First-principles data

Calculations on PbTe₃ (P4̄2₁m, tetragonal) with HSE06+D3 yield a total magnetic moment per atom of 0.00 μB per atom. Calculations on a (202̄3)-oriented surface of Mo₂N (P6₃/mmc, hexagonal) with DFT-r2SCAN yield a γ_surf of 3.01 J m-2. With the study of adsorption in HSE06+D4 (starting from r2SCAN+rVV10's structures), we obtain for a (001)-oriented surface of AlCuP₂S₆ (P2₁, monoclinic) (slab: large) a HSE06-D4 adsorption energy of CO of -0.26 eV. Calculations on Ruddlesden-Popper MoSr₂O₄ with DFT-HSE06 yield a maximum local magnetic moment of 0.91 μ_B, a magnetisation μ0M of 0.00 T and a FM stabilisation energy against the most favourable competing order of -177 meV per magnetic atom. With DFT-r2SCAN, we obtain for InZr6N4 (Cmcm) a modulus of rigidity (G) of 95 GPa and a Young modulus of 243 GPa. With DFT-r2SCAN, we obtain for Ag₂Ba (P6/mmm, hexagonal) a density of 6.55 g/cm^3, a ΔE vs. competing phases of -34 meV per atom and a total density of states (TDOS) at EF of 0.34 per eV per atom. With DFT-r2SCAN, we obtain for HfZr3C2 (R-3m) (rich: C) a surface energy of the most stable facet and termination in the C-rich limit of 1.83 J m-2 and an electron work function for the energetically most favorable surface orientation and termination in the carbon-rich limit of 3.57 eV. With r2SCAN+rVV10, we obtain for Sb2AsS2 (C2/m) a mean atomic volume of 24.6 Å^3/atom. When it is measured, the volume is 24.04 Å³/atom (diffraction). With r2SCAN+rVV10, we obtain for a (110)-oriented surface of CdPt₂Sb (Fm3̄m, cubic) a γ_surf of 0.88 J m-2. Calculations on Sc3GaO6 (Ia-3) with DFT-PBEsol yield a total magnetic moment per atom of 0.00 μB per atom. With DFT-r2SCAN, we obtain for Fe₈VZr₃ (P3m1, trigonal) a total magnetic moment per atom of 1.15 μB per atom. With the RPA on formation and cohesion (on r2SCAN's orbitals), we obtain for IrGe4 (P3121) a RPA energy of formation ΔEf of -0.11 eV atom⁻¹ and a RPA cohesive energy of 4.65 eV atom⁻¹. Calculations on ZrNa₄Se₄ (P4₂/nmc, tetragonal) with r2SCAN+rVV10 yield a density of 3.41 g/cm^3, a ΔE vs. competing phases of 88 meV per atom and an atomisation energy per atom of 3.73 eV atom⁻¹. Calculations on wurtzite-derived MnGeN₂ with DFT-r2SCAN yield a maximum local magnetic moment of 3.86 μ_B, a magnetisation μ0M of 0.00 T and a FM stabilisation energy against the most favourable competing order of -224 meV per magnetic atom. In experiments on it, the ordered moment is 3.5 μB (for Mn, 298 K). With r2SCAN+rVV10, we obtain for beta-Ga₂Se₃ a mean atomic volume of 24.6 Å^3/atom. In the lab, it shows a volume of 24.56 Å³/atom (diffraction). Calculations on Al₃ZnCu₆ (P2₁/m, monoclinic) with DFT-r2SCAN yield a ΔEf of -0.20 eV atom⁻¹.